Calculated properties

Crystal	Space group	System	Method	Remark	Result
tetragonal Ba3SnO5	P4/mmm	-	HSE06	-	computed band-gap energy 4.08 eV
Bi2NbO5Cl	P-1	-	HSE06	-	computed band-gap energy 3.58 eV
monoclinic Ag3SiO4	C2/c	-	r2SCAN	-	enthalpy of formation -1.22 eV per atom
trigonal K2Sr7Te8	P-3m1	-	vdW-DF-cx	-	mean atomic volume 37.1 Å³ per atom
orthorhombic MgZn2Se3	Cmc21	(010) slab	r2SCAN	-	surface energy 0.41 J m-2
tetragonal FeSn2 (iron distannide)	I4/mcm	-	r2SCAN	-	density 8.45 g/cm3; energy relative to the most stable decomposition products 124 meV per atom; cohesive energy Ec 3.60 eV per atom; DOS at the Fermi level 0.18 per eV per atom
orthorhombic KLaCu2Sb2S6	Pmn21	-	r2SCAN+rVV10	-	bulk modulus K 44 GPa
orthorhombic SrCaSi	Pnma	-	r2SCAN+rVV10	-	enthalpy of formation -0.56 eV per atom
tetragonal Ir8Pd3Hg3CdGa3Al6	P4mm	-	r2SCAN	-	Wulff shape elongation 1; flatness of the Wulff polyhedron 1.38; Wulff-shape surface energy Σγ_hkl A_hkl/ΣA_hkl 1.27 J m-2; ΔEf (5 nm particle) -0.514 eV per atom; particle sphericity from the Wulff construction 0.88
orthorhombic NdRu2Si	Cmcm	-	r2SCAN+rVV10	4f moments left out	magnetic moment per atom 0.00 μB per atom
anti-bixbyite zinc nitride	-	-	r2SCAN	-	bulk modulus K 152 GPa
cubic InWO3	Pm-3m	-	r2SCAN	-	magnetic moment per atom 0.00 μB per atom
orthorhombic Sm2BiSbO7	C2221	-	HSE06	4f levels left out	computed lowest direct bandgap 3.99 eV
rhombohedral Gd3LuTi4O14	R-3m	ion: O, by: vacancy, directions: 1	a search for hops corrected in HSE06 (with a learned potential, which alone relaxed some or all structures)	here with no correction for the supercell's size	HSE06 migration energy for vacancy-mediated O diffusion along the most favorable pathway 0.21 eV
tetragonal BaLa4As2Se2S	I4/mmm	-	r2SCAN+rVV10	-	magnetic moment per atom 0.00 μB per atom
monoclinic Ca2CdO3	C2/m	interstitial H atom (H_i)	the study of a defect in DD-RSH-CAM (with r2SCAN+rVV10's lattice and size correction)	-	Hi donor transition level below the CBM, calculated with DD-RSH-CAM 0.53 eV; defect acceptor ionization energy EA − EV from DD-RSH-CAM 4.71 eV; distance of the deepest charge transition level from the closer band edge, calculated with DD-RSH-CAM 0.53 eV; E_f(H_i⁺) at the VBM (DD-RSH-CAM, relative to H2 gas) -2.36 eV
hexagonal Ti2P3	P63/mmc	(20-21) slab	r2SCAN	-	surface energy 1.24 J m-2
orthorhombic AgMgInTe3	C2221	-	HSE06	-	computed band-gap energy 1.64 eV
orthorhombic PrNiIn2	Cmcm	-	r2SCAN	-	bulk modulus K 79 GPa
orthorhombic NiIrSb2	Pnnm	(010) slab, no spin	r2SCAN+rVV10	-	surface energy 1.22 J m-2
KMgZrF7	P21/c	-	a hybrid's calculation of manganese's light (HSE06 ΔSCF on r2SCAN+U's structure, scaled to measurement)	-	Eem(Mn²⁺) 2.24 eV
orthorhombic BaLuAuSe3	Cmcm	-	r2SCAN	-	density 7.84 g/cm3; energy relative to the most stable decomposition products 50 meV per atom; cohesive energy Ec 4.57 eV per atom
NaMgZnAlTe4	I-4	(102) surface	r2SCAN	may be polar	surface energy 0.40 J m-2
trigonal Li2Ca2Sn2Te5	P-3m1	-	r2SCAN+rVV10	-	bulk modulus K 40 GPa